Computed values

Formula; Symmetry; Case; experiment; Functional; Remark; Magnetic moment per atom [μ_B/atom]
orthorhombic IrTl2SbO8; Cmmm; -; -; SCAN+rVV10; -; 0.15
tetragonal Ba2CuFeO3S; P4/nmm; (100) biaxial strain, ε = -3.6%; -; DFT (r2SCAN); -; 0.61
tetrataenite (NiFe); -; [001], [110] shear strain component = +2.25%; unstrained Fe0.5Ni0.5 (alloy, Fm-3m): saturation moment per atom = 1.69 μB (experimental value quoted from Swartzendruber et al.); HSE12s; -; 1.99
rhombohedral ZrCo5Al2; R-3m; -; -; DFT (r2SCAN); doubtful; 0.85
tetragonal MgTaCo4Ga2; P4/mmm; uniaxial [110] strain of +2.25%; -; PBEsol+SOC; -; 0.13
Zn2CrS4; Fmm2; -; -; BEEF-vdW; -; 0.29
TiBi2FeO6; R-3; -; -; DFT (LDA); -; 0.40
cubic BaSrMnSbO6; F-43m; -; -; DFT-PBEsol; -; 0.40
tetragonal HfMn2Zn3; P4/mmm; same cell size and shape as HfTi2Zn3; -; HSEsol; -; 1.38
cubic MnRuFeAl; F-43m; -; -; DFT-PBEsol; not the ground state; 0.51
MgMnRu4Ga2; P4/mmm; at 7.5 GPa; -; DFT-PBEsol; -; 0.25
trigonal Eu2In6Cd; P-3m1; -; -; WC; -; 1.55
tetragonal CdFeRh4Al2; P4/mmm; -; -; r2SCAN+rVV10; -; 0.57
tetragonal Fe5CoPd2Ni2; P4/mmm; -; -; DFT (r2SCAN); -; 1.93
trigonal InMnVF6; P312; ε = -3.6% along [11-20], all other strain components zero; -; PBEsol+U; -; 0.78
tetragonal HgCr2O4; I4_1/amd; (100) biaxial strain, ε = -3%; -; hybrid DFT (HSE06); -; 0.00